At the HSE06+D3 level, trigonal CaIn(OH)S2 in P-3m1 shows a calculated band-gap energy of 2.92 eV. According to HSE, La2SiO4Te in Pbcm has a calculated band-gap energy of 3.12 eV. According to DD-RSH-CAM with spin-orbit coupling, hexagonal Sr2AgAsTe in P63/mmc has a calculated band-gap energy of 1.14 eV. At the HSE level, monoclinic NaHoP4O12 in P21/c (remark: 4f levels left out) shows a calculated band-gap energy of 7.70 eV. At the r²SCAN level, hexagonal Ta4Ga2C3 in P63/mmc shows a calculated band-gap energy of 0.00 eV. At the HSE level, cubic LiCo3Ga4 in Im-3m shows a calculated band-gap energy of 0.00 eV. According to HSE06+D3, monoclinic TlBi4In6AlS18 in Pm has a calculated band-gap energy of 2.27 eV. According to r2SCAN+U, monoclinic V2Si4O13 in C2 has a calculated band-gap energy of 2.99 eV. According to HSE, monoclinic BaIn2O4 in P21/c has a calculated band-gap energy of 2.80 eV. Experimentally, it has a band gap of 2.8 eV (monoclinic, powder, diffuse reflectance). According to HSE, trigonal LiCdAl3Si3O12 in P-3 has a calculated band-gap energy of 5.72 eV. At the HSE level, tetragonal HoPaO4 in I41/amd (remark: 4f levels left out) shows a calculated band-gap energy of 4.46 eV. According to evGW0, orthorhombic Mo2SiS6 in Cmm2 has a calculated band-gap energy of 2.44 eV. At the HSE level, tetragonal HfTi2O6 in I41/amd shows a calculated band-gap energy of 3.66 eV. According to HSE, InBrF2 in Cc has a calculated band-gap energy of 3.00 eV. At the HSE level, trigonal RbCuPtS3 in P-31m shows a calculated band-gap energy of 1.55 eV. At the r²SCAN level, cubic Ti2WZn in Fm-3m shows a calculated band-gap energy of 0.00 eV.